Calculated properties

Formula; Space group; System; Theory; Remark; Calculated band gap [eV]; lab value
Ba3SnO5; P-43m; -; DD-RSH-CAM; -; 3.84; -
ordered BiSb2O4Br0.5Cl0.5; I4/mmm; -; r2SCAN meta-GGA; -; 1.01; -
Bi2S2Te; I4/mmm; -; r2SCAN meta-GGA; -; 0.00; -
GeSi8Sn3; Cm; -1.5% [001] uniaxial strain; DFT (PBEsol); -; 0.00; -
ordered Ba0.5Sr0.5Ca2PSb; I4mm; -; HSE06 hybrid DFT; -; 2.27; -
ordered Hg0.375Zn0.625S0.75Te0.25; P3m1; +0.5% [0001] uniaxial strain; revPBE0; -; 1.26; -
CsOsF6; R-3m; +0.5% uniaxial strain along [1-100]; DD-RSH-CAM; -; 8.18; -
C6H12N4O8Si; P-1; -; MS1; -; 3.83; -
Pb3Si3N8; P-6; -1.6% biaxial strain in the (0001) plane; PBEsol0; -; 2.10; -
C3H20N4Te10; Fmm2; -; HSE06+D3; -; 1.12; -
Ru; -; -; r2SCAN meta-GGA; -; 0.00; band gap = 0 eV (hexagonal, a metal, no gap)
Mg5Zr4; I4/mmm; +2% biaxial strain in the (110) plane; AM05; -; 0.00; -
Fe7Sn; I4/mmm; -; HSE06 hybrid DFT; -; 0.00; -
delafossite AgAlO2; R-3m; -1.5% uniaxial strain along [11-20]; DFT (PBEsol); -; 1.51; unstrained AgAlO2 (R-3m): optical gap = 3.6 eV (powder, diffuse reflectance)
Cs3HO4S; P-43m; -; DFT (PBEsol); -; 2.54; -
Br; Fmmm; -; rev-vdW-DF2; doubtful: it relaxed to a cell whose proportions differ from the given one's by over 8%; 0.00; -